DFT results

| crystal | space group | method | remark | magnetic moment [μB per atom] | experiment |
|---|---|---|---|---|---|
| monoclinic Mo1 O9 Te2 Th1 | No. 15 | r²SCAN | - | 0.00 | - |
| Ag2CoCrO4 | P-3m1 | r²SCAN | - | 0.00 | - |
| monoclinic As1 Si1 Te3 | No. 10 | r2SCAN+rVV10 | - | 0.00 | - |
| monoclinic Li2 Pd1 S2 | No. 12 | r2SCAN+rVV10 | - | 0.00 | - |
| CaMg2N2 | P-3m1 | GGA-PBE | - | 0.00 | - |
| MgNi4Al2Sn | P4/mmm | r²SCAN | - | 0.00 | - |
| orthorhombic Rb1 Se6 U2 | No. 71 | r²SCAN | - | 0.46 | - |
| SrRu2As2 | I4/mmm | GGA-PBEsol | - | 0.00 | - |
| monoclinic Au1 Rb2 S2 Tl1 | No. 15 | r2SCAN+rVV10 | - | 0.00 | - |
| Mg3Pt5O8 | P-4m2 | r²SCAN | - | 0.00 | - |
| K2Ra2V3F12 | I4/mmm | r2SCAN+rVV10 | - | 0.00 | - |
| trigonal Fe2 O6 Ti1 | No. 149 | r2SCAN+U | - | 0.00 | - |
| monoclinic B1 Ba3 O6 V1 | No. 4 | r2SCAN+U | the magnetic order is undecided | 0.18 | - |
| trigonal Li1 O12 Sb4 Tl3 | No. 143 | r²SCAN | - | 0.00 | - |
| YPtCd2 | Pnma | r²SCAN | - | 0.00 | - |
| tetragonal Cr3 O10 V2 | No. 136 | r2SCAN+U | - | 0.53 | - |
| Ba3CoNb2O9 | P-3m1 | r²SCAN | - | 0.00 | saturation moment per atom = 0.1 μB (powder, in a saturating field, 0.5 K, SQUID magnetometry) |
| cubic Al1 N1 Sc3 | No. 221 | GGA-PBE | - | 0.00 | - |
| BaCaMn2O6 | P31c | r2SCAN+U | - | 0.00 | - |
| orthorhombic Cs1 Pa1 S3 | No. 63 | r2SCAN+rVV10 | - | 0.00 | - |
| orthorhombic Nb1 O4 Rh1 | No. 74 | r²SCAN | - | 0.00 | - |
| orthorhombic B2 Ba1 Se4 | No. 66 | r2SCAN+rVV10 | - | 0.00 | - |
| monoclinic Na2 O11 V4 | No. 12 | r2SCAN+rVV10 | - | 0.00 | - |
| rhombohedral Cd1 Cu1 F4 | No. 148 | GGA-PBE | - | 0.17 | - |
| fluorite-type SrCl$_2$ | - | r2SCAN+rVV10 | - | 0.00 | - |
| tetragonal Hf1 Se1 Si1 | No. 129 | r²SCAN | - | 0.00 | - |
| chalcocyanite (CuSO$_4$) | - | r2SCANh | - | 0.00 | - |
| rhombohedral B3 Cr1 S6 | No. 148 | r²SCAN | - | 0.00 | - |
| orthorhombic Al1 Co4 Y1 | No. 65 | r²SCAN | - | 0.00 | Al1 Co4 Y1 (alloy, P6/mmm): saturation moment per atom = 0.7 μB (4 K, magnetisation to 9 T) |
| monoclinic Br1 Cl3 H2 O1 | No. 8 | vdW-DF2 | - | 0.00 | - |
| Si5P4 | I-4 | r²SCAN | - | 0.00 | - |
| orthorhombic Al2 F5 N1 Sr1 | No. 71 | r²SCAN | - | 0.00 | - |